cubic Ti-Au-In compound TiAuIn in F-43m
functional: HSE06
theoretical smallest direct gap: 1.161 eV

In4Sb3Bi in Amm2
functional: r2SCAN+D3(BJ)+SOC
remark: doubtful: the gap is so narrow that the bands may be crossed or inverted
theoretical smallest direct gap: 0.052 eV

monoclinic Cu<sub>2</sub>SnS<sub>3</sub>, -0.5% uniaxial strain parallel to [001]
functional: HISS
theoretical smallest direct gap: 1.413 eV
strain energy: 0.140 meV/atom
longitudinal stress in uniaxial tension (+) or compression (−): -0.450 GPa

rhombohedral potassium nitride (KN<sub>3</sub>) in R-3m
functional: HSE06
theoretical smallest direct gap: 5.658 eV

trigonal GaAl<sub>5</sub>PAs<sub>5</sub> in P3m1, under biaxial strain of +2.4% in the (0001) plane
functional: evGW0@r2SCAN
theoretical smallest direct gap: 2.049 eV

monoclinic Al<sub>2</sub>GaB<sub>2</sub>P<sub>5</sub> in Cm
functional: GGA-PBEsol
theoretical smallest direct gap: 0.261 eV

trigonal silver aluminum sulfide (AgAlS<sub>2</sub>) in P3m1
functional: HSE06
theoretical smallest direct gap: 2.964 eV
lab value: AgAlS2 (I-42d): band gap = 3.19 eV (single crystal, 300 K, thermoreflectance)

K3Au3H4F2 in Cm
functional: HISS
theoretical smallest direct gap: 3.983 eV